Calculated properties

Within HSEsol, α-SnS (Pnma) (-2% biaxial strain in the (100) plane) is found to have a theoretical band-gap energy of 1.0 eV. Experimentally, unstrained SnS (alpha-SnS, orthorhombic Pnma) has a band gap of 1.05 eV.
tetragonal ordered In0.8Ga0.2As (I-4, No. 82) (lattice fixed to that of In4GaP5) was studied in HSE06, where its theoretical Eg^dir equals 1.192 eV. When In0.8Ga0.2As (alloy, zinc blende, F-43m) is measured, the band gap is 0.55 eV (film, 77 K, photoluminescence).
tetragonal Al1 Ga6 La1 N8 (P-42m, No. 111) was studied in PBEsol, where its incompressibility equals 167 GPa.
Within PET-OMAD-S (machine-learned potential), tetragonal Al5 Ir4 Rh1 (P4/m, No. 83) (remark: without LO-TO splitting) is found to have an ω_max(Γ) of 383 cm-1.
Within MACE-MPA-0 (machine-learned potential), tetragonal In2 Pt3 Ti1 (P4/mmm, No. 123) (remark: doubtful: it relaxed to a cell whose proportions differ from the given one's by over 8%) is found to have an elastic modulus C44 of 51.86 GPa and a Poisson's ratio νH in the Hill approximation of 0.395.
3R-LaCuO2 ((0001) in-plane biaxial strain of -1.2%) was studied in PBEsol+U, where its atomic volume equals 17 A^3/atom. Measurements on unstrained LaCuO2 (R-3m) find a volume of 18.10 Å³/atom (diffraction).
Within r2SCAN, tetragonal Al3 N5 Sb2 (I-4m2, No. 119) (under an applied pressure of 3 GPa) is found to have a unit-cell edge length a of 3.148 angstrom, a cell length c of 25.57 angstrom, a mass per unit volume of 5.171 g/cc, a mean distance to the closest neighbouring atom of 2.000 angstrom and a N-site bond length averaged over the 4 nearest neighbours of 2.039 angstrom.
Ruddlesden-Popper Sr3Fe2O6 (I4/mmm) (+4.5% shear strain between [001] and [110]) was studied in PBEsol (remark: not the ground state), where its theoretical band-gap energy equals 0.0 eV.
Within MACE-MPA-0 (machine-learned potential), trigonal ordered Rb0.5K0.5AgTe (P-3m1, No. 164) is found to have an atomic volume of 35 A^3/atom.
Within HSE06+D3(BJ), triclinic Hf1 S3 Te3 Ti1 Zr1 (P1, No. 1) is found to have an atomic volume of 24 A^3/atom.
Within MS1, tetragonal O4 Pb1 Zr1 (I-4m2, No. 119) is found to have an atomic volume of 15 A^3/atom.
tetragonal Cs2 F5 Ga1 (P4/mmm, No. 123) was studied in PET-MAD-S 1.6 (machine-learned potential), where its min. optical phonon freq. at Γ (imag. as negative) equals 54.54 cm-1.